Computed values

At the r2SCAN+U level, rhombohedral CaCoZr(PO₄)₃ [R3c, No. 161] (remark: without scattering by spins) shows a κ_L along a at 300 K (BTE, r2SCAN+U) of 1.55 W/(m K), a b-axis κ_L at 300 K from the phonon BTE with r2SCAN+U of 1.55 W/(m K), a c-axis lattice thermal conductivity at 300 K from the Boltzmann transport equation with r2SCAN+U of 1.30 W/(m K), a r2SCAN+U Boltzmann-transport lattice thermal conductivity κ_l along the highest-κ direction at 300 K of 1.55 W/(m K) and a r2SCAN+U BTE mean phonon thermal conductivity at 300 K neglecting phonon-isotope scattering of 1.47 W/(m K).

At the r²SCAN level, the (010) surface of WMo [Cmmm] shows a workfunction of 4.70 eV.

According to HSE06, monoclinic NaGaP [C2/m, No. 12] has a theoretical minimum direct energy gap of 1.37 eV, a ρ of 3.18 g cm⁻³ and a ΔE vs. competing phases of -11 meV per atom.

According to r²SCAN, Y12Ni6In [Im-3] has a bulk modulus K of 60 GPa.

At the r2SCAN+rVV10 level, hexagonal Sr₃(BO₃)P(10-12) [P6₃/mmc, No. 194] (remark: may be polar) shows a surface energy σ of 1.48 J m-2.

At the r2SCAN+rVV10 level, Ag2BeGeS4 [I-4] shows a net magnetization of 0.00 μB per atom.

According to r2SCAN+rVV10, tetragonal ordered InSb₀.₅As₀.₅(110) [I-42d, No. 122] has an IP of 4.93 eV.

Measurements on HgIn2Te4 (I-4) find a band gap of 0.86 eV. At the HSE06 level, defect chalcopyrite HgIn₂Te₄ shows a theoretical E_g of 1.29 eV.

At the r²SCAN level, the (10-10) surface of Ti4PN3 [P63/mmc] shows a workfunction of 3.61 eV.

Measurements on ZnO (P63mc) find a thermal conductivity of 0.6 W/(cm K). According to Boltzmann equation in r2SCAN, zincblende zinc oxide has a Wigner coherence term as a fraction of the total lattice thermal conductivity at 300 K (r2SCAN, Boltzmann transport) of 0.50 %, a ratio of maximum to minimum directional lattice thermal conductivity at 300 K from the Boltzmann transport equation with the r2SCAN functional of 1.00, a minimum over directions of the r2SCAN lattice thermal conductivity (LTC) at 300 K of 53.0 W/(m K), a mean relative phonon linewidth at 300 K (BTE, r2SCAN) of 0.72 % and an average lattice thermal conductivity at 300 K from the Boltzmann transport equation with r2SCAN of 52.96 W/(m K).

According to r2SCAN+rVV10, Na3Sr2Cl7 [Cm] (no spin) has a ρ of 2.79 g cm⁻³ and an E_coh of 3.89 eV/atom.

At the strained cells' stresses (r2SCAN+rVV10) level, triclinic RbSbBrF₃ [P-1, No. 2] shows a longitudinal modulus C_L as entered in AMSET of 36 GPa.

At the HSE06 level, beta-potassium borohydride shows a theoretical E_g of 7.40 eV.

At the r2SCAN+D4 level, monoclinic GeSiSe₃(110) [P2₁/c, No. 14] shows a surface energy σ of 0.18 J m-2.

Measurements on SrSnO3 (Pnma) find an optical gap of 4.1 eV (roughly, an indirect gap, at an unstated temperature). According to HISS, orthorhombic SrSnO3 [Pnma] has a theoretical HISS band gap of 4.54 eV and a theoretical E_g^dir − E_g (HISS) of 0.04 eV.

According to r²SCAN, tetragonal Tm₂Ru(110) [I4/mcm, No. 140] has a workfunction of 2.83 eV.

According to r2SCAN+rVV10, Zr3TiO8 [Fmm2] has a V/N of 11.0 Å³/atom.

At the r²SCAN level, Mg3MoN4 [Pmn21] shows a ρ of 3.65 g cm⁻³, a ΔE vs. competing phases of -82 meV per atom and an E_coh of 4.74 eV/atom.

According to HSE06, tetragonal ScMo₂O₆ [P4₂/mnm, No. 136] (remark: the magnetic order is undecided) has a largest site-resolved magnetic moment of 0.84 Bohr magnetons, a magnetization of 0.34 T and an energy of the lowest non-ferromagnetic order relative to the ferromagnetic state of 3 meV per magnetic atom.

According to r2SCAN+rVV10, Reuss's bound at 300 K, orthorhombic Mg₂ZnS₃ [Cmc2₁, No. 36] has a Reuss-averaged bulk modulus B_R at 300 K (r2SCAN+vdW) of 65.2 GPa.

At the Boltzmann equation in PBEsol level, cubic ordered Cd₀.₂₅Zn₀.₇₅Se [P-43m, No. 215] (temperature: 300) shows a PBEsol-BTE ⟨κ_lat⟩ at 300 K of 8.33 W/(m K), a smallest principal value of the PBEsol BTE lattice thermal conductivity tensor at 300 K of 8.33 W/(m K), a lattice thermal conductivity anisotropy κ_max/κ_min at 300 K (PBEsol, BTE) of 1.00, a PBEsol-BTE average phonon linewidth normalized by frequency at 300 K of 1.59 % and a coherence fraction κ_C/κ_L at 300 K (PBEsol, BTE) of 2.09 %.

Experiment gives Cu3NbS4 (P-43m) a volume of 20.80 Å³/atom (294 K, diffraction). At the HSE06 level, sulvanite-type copper niobium sulfide [P-43m, No. 215] shows a V/N of 21.6 Å³/atom.

At the Boltzmann equation in r2SCAN, with As's mass set to 31 level, orthorhombic Mg₂GaAsN₄ [Pmn2₁, No. 31] (temperature: 300, mass of: As, mass: 31.0) shows an average lattice thermal conductivity at 300 K (BTE, r2SCAN) with the atomic mass of one element changed of 50.76 W/(m K), a lattice thermal conductivity along the most conductive direction at 300 K (BTE, r2SCAN, atomic mass of one element changed) of 56.76 W/(m K), a minimum over directions of the lattice thermal conductivity κ_l at 300 K from r2SCAN Boltzmann transport with mass substitution on one element of 39.30 W/(m K), a lattice thermal conductivity anisotropy κ_max/κ_min at 300 K with one element's mass changed (BTE, r2SCAN) of 1.44, a mean phonon thermal conductivity of the isotopically pure crystal at 300 K from the Boltzmann transport equation in r2SCAN, with the mass of one element altered of 53.04 W/(m K) and a mean fractional linewidth ⟨Γ/ω⟩ at T = 300 K from the phonon BTE (r2SCAN, one element assigned a different mass) of 0.46 %.

At the HSE06 level, Ruddlesden–Popper Sr₃Sn₂O₇ [Cmc2₁, No. 36] (temperature: 300) shows a HSE06 BTE lattice thermal conductivity κ_L in the best-conducting direction at 300 K of 2.96 W/(m K), an average isotopically pure lattice thermal conductivity at 300 K (BTE, HSE06) of 2.67 W/(m K), a four-phonon scattering rate normalized to the total rate for heat-carrying phonons at 300 K (BTE at the HSE06 level) of 12.0 %, a Λ at κ_cum/κ_L = 0.5 (HSE06 phonon BTE, 300 K) of 30.8 nm, a HSE06 lattice thermal conductivity in the a direction at 300 K from the phonon BTE of 2.31 W/(m K) and a κ_L along b at 300 K (BTE, HSE06) of 2.74 W/(m K).